crystal  symmetry  case  expt.  method  remark  result
yttrium-doped wurtzite Ga0.75Sc0.25N (12.5% of cation sites)  -  zero pressure, one Ga30Sc12Y6N48 SQS  -  r2SCAN+rVV10  not checked against measurements  cell parameter a 3.363 Å; unit-cell edge c 5.183 Å
polar orthorhombic Hf0.5Zr0.5O2 (space group 29) with a cation-site Si fraction of 6.25%  -  (001) thin film under -3% biaxial strain, one quasirandom Hf15Zr15Si2O64 supercell  -  r2SCAN meta-GGA  not checked against measurements  cell parameter a 5.160 Å; b lattice parameter 4.883 Å; unit-cell edge c 5.157 Å
Ca/Sn co-substituted wurtzite AlN with cation-site fractions of 16.7% Ca and 16.7% Sn  -  zero pressure, one Al32Ca8Sn8N48 SQS  -  DFT-LDA  not checked against measurements  cell parameter a 3.253 Å; unit-cell edge c 5.182 Å
B/Gd co-substituted wurtzite AlN with cation-site fractions of 8.33% B and 8.33% Gd  -  zero pressure, one Al40B4Gd4N48 SQS  -  r2SCAN meta-GGA  not checked against measurements  cell parameter a 3.146 Å; unit-cell edge c 4.966 Å
ordered Mg0.5Zn0.5Ag  Fm-3m  -  a = 6.452 Å (diffraction)  RPBE  -  unit-cell edge length a 6.589 Å
superlattice of alternating rutile TiO2 and SnO2 layers in the (001) orientation  -  3 and 1 cation planes in turn, stress-free, space group Imma, the ideal rutile cell's axes a ≤ b  -  DFT-LDA  not checked against measurements  lattice parameter along the a axis 4.604 Å; b-axis lattice constant 4.604 Å; cell parameter along the c axis 2.990 Å; unit-cell volume per formula unit (V/Z) 31.69 Å^3; maximum deviation from 90° of the angles between lattice vectors 0.3 degrees
L21 Ni2TaGa  -  -  a = 5.933 Å (diffraction)  r2SCAN meta-GGA  the lattice has imaginary phonons at 295 K in one or more functionals  unit-cell edge length a 5.923 Å
Pca2₁ ZrO2 with 3.12% Ca on cation sites, compensated by vacancies on 1.56% of O sites  -  (001) thin film under +1% biaxial strain, one quasirandom Zr31CaO63 supercell  -  DFT (PBEsol)  not checked against measurements  cell parameter a 5.312 Å; b lattice parameter 5.105 Å; unit-cell edge c 5.058 Å
wurtzite GaN with Ca on 16.7% of the cation sites and Zr on 16.7% of the cation sites  -  stress-free, one quasi-random Ga32Ca8Zr8N48 cell  -  r2SCAN meta-GGA  not checked against measurements  cell parameter a 3.363 Å; unit-cell edge c 5.307 Å
Li/Zr co-substituted wurtzite GaN with cation-site fractions of 4.17% Li and 8.33% Zr  -  zero pressure, one Ga42Zr4Li2N48 SQS  -  DFT (PBEsol)  not checked against measurements  cell parameter a 3.220 Å; unit-cell edge c 5.204 Å
zinc blende Al0.67Sc0.33N doped with Ge on 18.8% of cation sites, charge-compensated by cation vacancies on 6.25% of cation sites  -  zero pressure, one Al20Sc16Ge9N48 SQS  -  r2SCAN+rVV10  not checked against measurements  cell parameter a 4.549 Å
perovskite NaNbO3  -  stress-free, space group Cc, pseudocubic axes a ≤ b ≤ c  -  r2SCAN+rVV10  functionals give different space groups  lattice parameter along the a axis 3.894 Å; b-axis lattice constant 3.897 Å; cell parameter along the c axis 3.897 Å; unit-cell volume per formula unit (V/Z) 59.13 Å^3
rock-salt AlN doped with 16.7 at.% Gd (cation basis)  -  zero pressure, one Al40Gd8N48 SQS  -  DFT (PBEsol)  not checked against measurements  cell parameter a 4.261 Å
Er-doped zinc-blende AlN (50% of cations replaced)  -  zero pressure, one Al24Er24N48 SQS  -  DFT (PBEsol)  not checked against measurements  cell parameter a 4.770 Å
rock-salt AlN doped with 16.7 at.% Yb (cation basis)  -  zero pressure, one Al40Yb8N48 SQS  -  r2SCAN+rVV10  not checked against measurements  cell parameter a 4.200 Å
polar orthorhombic (Pca21) HfO2 with La on 3.12% of the cation sites, Gd on 3.12% of the cation sites and compensating vacancies on 1.56% of the O sites  -  stress-free, one quasi-random Hf30LaGdO63 cell  -  HSE06 hybrid DFT  not checked against measurements  cell parameter a 5.268 Å; b lattice parameter 5.055 Å; unit-cell edge c 5.099 Å
Heusler Pd2ZrAl  Fm-3m  -  a = 6.406 Å (polycrystal, powder XRD)  RPBE  the lattice has imaginary phonons at 295 K in one or more functionals  unit-cell edge length a 6.5064 Å
polar orthorhombic ZrO2 (space group 29) with a cation-site Ge fraction of 6.25%  -  (001) thin film under +1% biaxial strain, one quasirandom Zr30Ge2O64 supercell  -  r2SCAN meta-GGA  not checked against measurements  cell parameter a 5.372 Å; b lattice parameter 5.104 Å; unit-cell edge c 5.054 Å
polar orthorhombic (Pca21) Hf0.5Zr0.5O2 with Be on 3.12% of the cation sites and compensating vacancies on 1.56% of the O sites  -  (001) film at -2% biaxial strain, one quasi-random Zr16Hf15BeO63 cell  -  r2SCAN meta-GGA  not checked against measurements  cell parameter a 5.156 Å; b lattice parameter 4.948 Å; unit-cell edge c 5.160 Å
Pca2₁ ZrO2  -  (011) thin film under -2% biaxial strain  -  r2SCAN meta-GGA  not checked against measurements  cell parameter a 5.180 Å; b lattice parameter 5.077 Å; unit-cell edge c 5.087 Å
lanthanum-doped wurtzite Al0.75Sc0.25N (8.33% of cation sites)  -  zero pressure, one Al32Sc12La4N48 SQS  -  r2SCAN meta-GGA  not checked against measurements  cell parameter a 3.296 Å; unit-cell edge c 5.106 Å
rock salt Zn0.67Mg0.33O with uncompensated vacancies on 2.08% of the O sites  -  stress-free, one quasi-random Zn32Mg16O47 cell  -  DFT (PBEsol)  not checked against measurements  cell parameter a 4.245 Å
h-BN-like Al0.67Sc0.33N with 8.33% Y substitution on the cation sublattice, layers constrained to be planar  -  lattice-matched in plane to wurtzite (0001), biaxially strained by +1%, one SQS supercell (Al28Sc16Y4N48)  -  DFT (PBEsol)  not checked against measurements  cell parameter a 3.367 Å; unit-cell edge c 4.495 Å
perovskite polymorph of LaAlO3  -  epitaxial (110) film, 0% in-plane biaxial strain, R-3c symmetry, axes apc ≤ bpc  -  r2SCAN+rVV10  not checked against measurements; its symmetry isn't settled  lattice parameter along the a axis 3.779 Å; b-axis lattice constant 3.779 Å; cell parameter along the c axis 3.781 Å; unit-cell volume per formula unit (V/Z) 54.00 Å^3; ⟨B–X–B⟩ angle (B = octahedral cation, X = bridging anion) 171.0 degrees; maximum deviation from 90° of the angles between lattice vectors 0.1 degrees